Simulation summary

We ran r2SCAN+rVV10 on BaAu2Se2 in C2/m and found that its magnetization M is 0.00 Bohr magnetons per atom.
We ran r2SCAN on Fe3 V1 in P4<sub>2</sub>/mnm, tetragonal and found that its average volume per atom is 12.1 Å³ per atom.
We ran r2SCAN on B1 C3 Lu3 in P4/mmm, tetragonal and found that its average volume per atom is 13.9 Å³ per atom.
When eta-AuSn<sub>4</sub> in Ccce, orthorhombic is calculated with r2SCAN, the average volume per atom is 25.5 Å³ per atom. As measured, AuSn4 (Aea2) has a volume of 24.84 Å³/atom (diffraction).
We ran vdW-DF-cx on Ag1 Bi1 P2 Se6 in R3, rhombohedral and found that its average volume per atom is 24.9 Å³ per atom. Experiment gives Ag1 Bi1 P2 Se6 (R-3) a volume of 25.30 Å³/atom (293 K, diffraction).
When Cs1 F6 Sb1 Tl2 in P-1, triclinic is calculated with r2SCAN+rVV10, the average volume per atom is 20.2 Å³ per atom.
We ran r2SCAN on Ba1 C2 O6 Sr1 in R-3c, rhombohedral and found that its average volume per atom is 15.5 Å³ per atom.
We ran r2SCAN+U+rVV10 on Br5 I1 Mo1 Sc1 in Pmma, orthorhombic and found that its calculated density is 4.31 g cm⁻³ and its ΔE vs. competing phases is 45 meV per atom.